Simulation summary

formula; space group; system; lab value; theory; remark; result
Ge₂HfSnO₆; P4/mmm; -; -; DFT-PBE; -; mean electron mass 0.30 m_e
W₂HfCN₂; P3̄m1; -; -; DFT-PBEsol; -; "density 15.45 g/cm³; mean distance to the nearest neighbour 2.187 Å; lattice constant a 3.103 Å; lattice constant c 7.557 Å; mean distance from the W site to its 6 nearest neighbours 2.184 Å"
TaNbC2; P-6; -; -; PET-OMAD-S (machine-learned potential); -; "shear modulus (Hill average) 120.7 GPa; Young's modulus (Hill average) 314.6 GPa; elastic constant C11 397.9 GPa; elastic constant C12 216.6 GPa; elastic constant C13 148.7 GPa; elastic constant C33 586.9 GPa"
SnMgO₃; R32; uniaxial [112̄0] strain of +2.4%; -; DFT-PBEsol; -; theoretical smallest direct gap 2.220 eV
H4MnO2BrCl; Cm; +0.5% uniaxial strain along [010]; -; DFT-r2SCAN; -; theoretical band gap 3.20 eV
ordered In₀.₆Ga₀.₄Sb; R3m; +1.5% (0001) biaxial strain, out-of-plane dimension fixed; -; MACE-MPA-0 (machine-learned potential); -; "energy relative to the unstrained cell 4.811 meV/atom; mean in-plane stress, positive in tension 1.477 GPa"
Mo; Im-3m; -; volume = 15.57 Å³/atom (diffraction); DFT-PBE; -; volume 15.8 Å³/atom
CsCNS; Pnma; biaxially strained by -1% in the (001) plane; -; DFT-PBEsol; -; "longest distance from Cs to its first shell of neighbours 3.324 Å; strain normal to the (001) plane 0.751 %"
FeCoB; Ima2; biaxially strained by -1.6% in the (001) plane; -; DFT-PBEsol; -; volume 8.4 Å³/atom
diopside (CaMgSi2O6); C2/c; +2% biaxial strain in the (001) plane, other dimensions held; -; PET-OMat-S (machine-learned potential); -; "energy relative to the unstrained cell 6.151 meV/atom; mean in-plane stress, positive in tension 4.056 GPa"
Sn₂Ge₂Se₅S₃; -; sheet, in-plane εxx = εyy = -2.4%; -; GLLB-SC; -; hole mass (harmonic mean over directions) 0.368 m_e
Sn₂ZnCdCu₄S₈; P4̄2m; biaxially strained by +0.5% in the (001) plane; -; DFT-HSE06; -; theoretical smallest direct gap 1.103 eV
Al₂InAs₂Sb; Imm2; in the GaAl₂As₂Sb lattice; -; vdW-DF-cx; -; theoretical band gap 0.59 eV
ordered AlP₀.₇₅Sb₀.₂₅; Amm2; -; -; B3PW91; -; theoretical smallest direct gap 1.609 eV
Mg₃SbBi; P3m1; biaxially strained by +1.6% in the (0001) plane; -; MACE-MPA-0 (machine-learned potential); without LO-TO splitting; top optical phonon 210 cm-1
GeSSe; P3m1; -; -; MACE-MPA-0+D3(BJ) (machine-learned potential); without LO-TO splitting; top optical phonon 323 cm-1
wurtzite SiGe; P63mc; -; -; PET-OMat-S (machine-learned potential); -; lowest optical phonon at the zone centre (negative if imaginary) 71.72 cm⁻¹
NaAu2; Fd-3m; -; -; SevenNet-l3i5 (machine-learned potential); -; energy of formation -0.37 eV/atom
ScTiCo4; F-43m; -; -; DFT-PBEsol; -; density of states within about 0.2 eV of the Fermi level 1.076 states/eV per atom
In₂YN₃; Immm; -; -; SCAN; -; theoretical band gap 0.60 eV
ordered Nb₀.₅Ta₀.₅N; Pmm2; -; -; PET-MAD-S 1.6 (machine-learned potential); -; volume 10.8 Å³/atom
bct Sn; I4/mmm; -; "Sn (I41/amd): shear modulus = 18 GPa; Sn (β, I41/amd): Young's modulus = 49.9 GPa (293 K)"; DFT-r2SCAN; -; "density of states within about 0.2 eV of the Fermi level 0.503 states/eV per atom; mean Fermi velocity 16.16 10⁵ m/s; shear modulus (Hill average) 5.87 GPa; Young's modulus (Hill average) 16.93 GPa; elastic constant C11 59.32 GPa; elastic constant C12 50.65 GPa"
SnInTa₂S₄; P6̄m2; uniaxial [0001] strain of -0.75%; -; PET-OMat-S (machine-learned potential); -; volume 21.3 Å³/atom
Hg₃MgS₂Te₂; P3m1; -; -; PBE+D3(BJ); without LO-TO splitting; top optical phonon 345 cm-1